Computed values

PET-OMAD-S (machine-learned potential) gives orthorhombic ZrTi2VSi2Ge2 (Pmm2, #25) (1 + 1 superlattice) a mean atomic volume of 15.3 Å3/atom.
DFT-PBE predicts that hexagonal Mn2CuCoSnGe (P-6m2, #187) (1 + 1 superlattice) has a mean atomic volume of 14.2 Å3/atom.
PET-OMat-S (machine-learned potential) predicts that rhombohedral Hf3Zr3C2N2 (R-3, #148) (2 + 2 superlattice) has a mean atomic volume of 14.7 Å3/atom.
PET-OMAD-S (machine-learned potential) predicts that GaAlSb2 (R3m) has a mean atomic volume of 28.8 Å3/atom.
rigid-ion Morse (force field) predicts that trigonal gadolinium scandium oxide (P-3m1, #164) (2 + 2 superlattice) has a mean atomic volume of 13.1 Å3/atom. Experimentally, GdScO3 (Pnma) has a volume of 12.47 Å³/atom (diffraction).
PET-OMAD-S (machine-learned potential) predicts that cubic tungstic oxide (Pm-3m, #221) has a mean atomic volume of 13.8 Å3/atom. As measured, WO3 (P21/c) has a volume of 13.24 Å³/atom (diffraction).
revPBE gives MgZnSi2O6 (P2/m) (2 + 2 superlattice) (remark: doubtful: it relaxed to a cell whose proportions differ from the given one's by over 8%) a mean atomic volume of 9.8 Å3/atom.
AM05 gives GaAlN2 (I-42d) a mean atomic volume of 10.9 Å3/atom.
SevenNet-0 (machine-learned potential) gives hexagonal Cu3Sn (P63/mmc, #194) a mean atomic volume of 14.5 Å3/atom. Experiment gives Cu3Sn (Cmcm) a volume of 14.29 Å³/atom (293 K, diffraction).
DFT-PBEsol gives orthorhombic AlAg (Pmma, #51) (3 + 3 superlattice) a mean atomic volume of 16.3 Å3/atom. Experimentally, AlAg (R-3m) has a volume of 17.18 Å³/atom (diffraction).
DFT-PBEsol predicts that monoclinic ZrHf2PdSi4 (Pm, #6) has a mean atomic volume of 16.5 Å3/atom.
EAM (force field) predicts that trigonal TiAu (P-3m1, #164) (2 + 2 superlattice) (remark: doubtful: it relaxed to a cell whose proportions differ from the given one's by over 8%) has a mean atomic volume of 17.7 Å3/atom. In the lab, TiAu (Pm-3m) shows a volume of 17.23 Å³/atom (diffraction).
DFT-r2SCAN gives orthorhombic V2NbCN2 (Amm2, #38) a mean atomic volume of 10.0 Å3/atom.
DFT-PBEsol gives orthorhombic In2Al2As2BiSb (Pmm2, #25) (2 + 2 superlattice) a mean atomic volume of 29.0 Å3/atom.
DFT-r2SCAN gives hexagonal CsVI3 (P63/mmc, #194) a mean atomic volume of 40.6 Å3/atom. In the lab, it shows a volume of 38.72 Å³/atom (diffraction).
PBE+D3(BJ) predicts that trigonal TaNbS2Se2 (P3m1, #156) (2 + 2 superlattice) has a mean atomic volume of 19.5 Å3/atom.
DFT-PBE gives Li4Cu2GeSb (P-4m2) (1 + 1 superlattice) a mean atomic volume of 14.6 Å3/atom.
DFT-r2SCAN gives hcp titanium a mean atomic volume of 17.3 Å3/atom. Measurements on Ti (P63/mmc) find a volume of 17.64 Å³/atom (diffraction).
optB88-vdW predicts that trigonal HfZrSO (P3m1, #156) (1 + 1 superlattice) has a mean atomic volume of 14.8 Å3/atom.
PBEsol+D3(BJ) predicts that tetragonal ordered Al0.5Ga0.5P (P-4m2, #115) (2 + 2 superlattice) has a mean atomic volume of 20.1 Å3/atom.
DFT-PBEsol gives TaInSeS (Pmm2) (3 + 3 superlattice) a mean atomic volume of 21.8 Å3/atom.
DFT (LDA) gives tetragonal AgYTe2 (I-42d, #122) a mean atomic volume of 34.1 Å3/atom.
MACE-MPA-0 (machine-learned potential) predicts that trigonal Ti4Al2CN (P-3m1, #164) (1 + 1 superlattice) has a mean atomic volume of 13.5 Å3/atom.
DFT (LDA) gives tetragonal PbSnSeTe (P4/mmm, #123) a mean atomic volume of 29.4 Å3/atom.